First-principles data

When BiIr2Ti2As [Pm] is calculated with r2SCAN meta-GGA, the mean atomic volume is 18.8 Å^3/atom.
We ran r2SCAN+rVV10 on NbSiTe [P4/nmm] and found that its mean atomic volume is 21.0 Å^3/atom.
We ran r2SCAN+rVV10 on Rb3Sb2I6Br3 [P-3m1] and found that its mean atomic volume is 41.4 Å^3/atom.
We ran r2SCAN+rVV10 on Bi10Se3 [R-3m] and found that its mean atomic volume is 32.8 Å^3/atom.
When CoYbC2 [Amm2] is calculated with r2SCAN meta-GGA, the mean atomic volume is 11.7 Å^3/atom.
We ran r2SCAN meta-GGA on a statistically disordered mixed crystal of CuAl0.5Sc0.5O2 [P6_3/mmc] and found that its mean atomic volume is 11.3 Å^3/atom.
When quadruple perovskite Mn4Cu3CaO12 [Im-3] is calculated with r2SCAN+U, the mean atomic volume is 9.3 Å^3/atom. Experiment gives it a volume of 9.49 Å³/atom (diffraction).
We ran r2SCAN meta-GGA on a statistically disordered mixed crystal of Zn0.75Mn0.25Se [F-43m] and found that its mean atomic volume is 23.3 Å^3/atom.
When a statistically disordered mixed crystal of CaV0.25Mn0.75O3 [Pnma] is calculated with r2SCAN+U, the mean atomic volume is 10.6 Å^3/atom.
We ran r2SCAN+rVV10 on NbCsOBr4 [C2] and found that its mean atomic volume is 29.4 Å^3/atom.
When AlY4N3 [P6_3/mmc] is calculated with r2SCAN meta-GGA, the mean atomic volume is 17.5 Å^3/atom.
When a statistically disordered mixed crystal of Ir0.75Pd0.25Ge [Pnma] is calculated with r2SCAN meta-GGA, the mean atomic volume is 15.7 Å^3/atom.
We ran r2SCAN meta-GGA on a statistically disordered mixed crystal of CuB0.5Fe0.5S2 [I-42d] and found that its mean atomic volume is 16.0 Å^3/atom.
When NiLaC2 [Amm2] is calculated with r2SCAN meta-GGA, the mean atomic volume is 13.9 Å^3/atom.
We ran r2SCAN+rVV10 on a statistically disordered mixed crystal of PbSe0.111S0.889 [Fm-3m] and found that its mean atomic volume is 26.5 Å^3/atom.
When AlNi2O4 [Fd-3m] is calculated with r2SCAN+U, the mean atomic volume is 9.6 Å^3/atom.